When trigonal gallium hafnium sulfide Ga₂HfS₄ (No. 156) is calculated with r2SCAN+rVV10, the shallow-donor binding energy in the hydrogenic effective-mass approximation is 90.9 meV, the orbit radius of a donor electron in the hydrogenic model is 6.0 Å and the static permittivity εs in the screened Coulomb potential of a point charge is 13.7. In the lab, WP2 (Cmc21) shows a band gap of 0 eV (a metal, no gap). When alpha-tungsten diphosphide is calculated with r2SCANh, the calculated E_gap is 0.0 eV.